First-principles data

ZrBaN2 (P4/nmm, no. 129), pressure: 16 GPa by BLYP (remark: doubtful) -> ⟨ε_∞⟩ 7.633, direction-averaged n(0) 2.763
Ir4Ti (I4/m, no. 87) by DFT (r2SCAN) -> calculated band gap E_g 0.00 eV
PtNbHfS6 (P3m1, no. 156) by DFT (r2SCAN) -> mean density of states in a window of roughly ±0.2 eV centred on E_F 0.263 states/eV per atom
PtS2 (P63mc), +0.8% biaxial strain in the (0001) plane by DFT-LDA -> calculated band gap E_g 0.50 eV [measured: unstrained PtS2 (P-3m1): band gap 0.95 eV]
Ba2Ca2SbTe2Cl (I4/mmm) by DFT (PBEsol) (remark: doubtful: the cell and its end members may not have kept one structure) -> mixing energy relative to Ba4SbTe2Cl and Ca4SbTe2Cl in the I4/mmm structure 50.34 meV per atom
ZnMgLi2Rb2Se4 (C222, no. 21) by r2SCAN+D3(BJ)-ATM -> electron effective mass 0.25 m_e
Cu2HgIn2Se5 (Cm) by hybrid DFT (HSE06) -> hole effective mass m_h* harmonically averaged over directions 0.194 m_e
NiInF6 (R-3, no. 148), uniaxial strain ∥ [0001]: +3% by PET-OMat-S (machine-learned potential) (remark: without LO-TO splitting) -> highest Γ-point phonon frequency 603 cm⁻¹
strontium zinc oxide (R-3m, no. 166), pressure: 6 GPa by r2SCAN+D3(BJ) -> volume 17.0 A^3/atom [measured: SrZnO2 (Pnma) at ambient pressure: volume 13.90 Å³/atom (diffraction)]
Al5Cr (P6_322, no. 182) by PET-OMAD-S (machine-learned potential) -> polycrystalline shear modulus in the Voigt-Reuss-Hill approximation 82.19 GPa, Hill-averaged Young's modulus 194.7 GPa, elastic stiffness constant C11 202.1 GPa, elastic stiffness constant C12 45.67 GPa, elastic stiffness constant C13 52.23 GPa, elastic stiffness constant C33 223.0 GPa
ScSeCl (Pmmn) by r2SCAN+D3(BJ) -> unit-cell parameter a 3.741 angstrom, b-axis lattice constant 5.343 angstrom, unit cell dimension c 7.391 angstrom, mass density 3.583 g cm⁻³, mean nearest-neighbour (NN) spacing 2.562 angstrom
CdInIr2 (P4/mmm, no. 123) by DFT (PBEsol) -> B_0 196 GPa
In3BSbAs3 (Amm2, no. 38) by hybrid DFT (HSE06) -> calculated E_g^dir 0.361 eV, hole effective mass m_h* harmonically averaged over directions 0.068 m_e
Al3Ga3Sb4As2 (P3m1, no. 156) by DFT (PBEsol) -> B_0 58 GPa
Sn2ClF5 (I4mm, no. 107) by DFT (r2SCAN) (remark: without LO-TO splitting) -> highest Γ-point phonon frequency 545 cm⁻¹
IrMn3Hf2 (R-3m, no. 166) by DFT (PBEsol) (remark: not the ground state) -> net magnetic moment μ 0.32 Bohr magnetons per atom